DFT results

When Y2Ge2O7 (yttrium pyrogermanate) (#36) (no spin) is calculated with DFT (r2SCAN), the mean atomic volume is 11.4 Å^3/atom. In experiments on Y2Ge2O7 (P41212), the volume is 13.02 Å³/atom (diffraction).

When MoO3·H2O (#36) is calculated with r2SCAN+D4, the mean atomic volume is 10.5 Å^3/atom.

We ran DFT (r2SCAN) on RbCl (rubidium chloride) (#221) and found that its mean atomic volume is 30.4 Å^3/atom. Experiment gives RbCl (Fm-3m) a volume of 35.63 Å³/atom (diffraction).

When LiBeSnF5 (#12) is calculated with r2SCAN+rVV10, the mean atomic volume is 11.8 Å^3/atom.